NaCrO2 (C2/m), +3% uniaxial strain along [001] by DFT (PBEsol) (remark: doubtful) => electron effective mass 1.53 m0
wurtzite ZnS (P63mc) by PBEsol+D3(BJ) => electron effective mass 0.18 m0; vs lab value: electron mass = 0.28 m_e (experimental value quoted from Madelung's 1992 compilation)
Ca4P2O (I4/mmm), +2.25% biaxial strain in the (110) plane by WC => electron effective mass 0.27 m0
rhombohedral LiBiF₄ (R-3m) by PBE+D3 (remark: doubtful) => electron effective mass 1.28 m0
rhombohedral Hf₂Si₃C₅ (R3m) by DFT (PBE) => electron effective mass 0.74 m0
trigonal YLuAl₂O₆ (P-3m1), +1.6% biaxial strain in the (0001) plane, other dimensions held by DFT (PBE) (remark: doubtful) => electron effective mass 0.37 m0
orthorhombic Rb₂Pd₃Te₄ (Fddd), +2% uniaxial strain along [100] by DFT (PBE) => electron effective mass 0.55 m0
monoclinic Mg₃SiGe₂N₆ (C2/m) by revTPSS (remark: doubtful) => electron effective mass 0.43 m0
rhombohedral ordered Sn₀.₂Si₀.₈C (R3m), -1.5% biaxial strain in the (0001) plane by GFN1-xTB (tight binding) => electron effective mass 0.66 m0
trigonal ordered W₀.₅Mo₀.₅Te₂ (P-3m1), +0.8% biaxial strain in the (0001) plane by rev-vdW-DF2 => electron effective mass 0.52 m0
orthorhombic Cs₂MnSe₂ (Ibam), on the lattice of Cs2MnTe2 by DFT (PBEsol) => electron effective mass 0.22 m0
monoclinic ordered Ga₀.₆₂₅Al₀.₃₇₅N (Cm), +2.4% biaxial strain in the (001) plane, other dimensions held by DFT (PBE) => electron effective mass 0.20 m0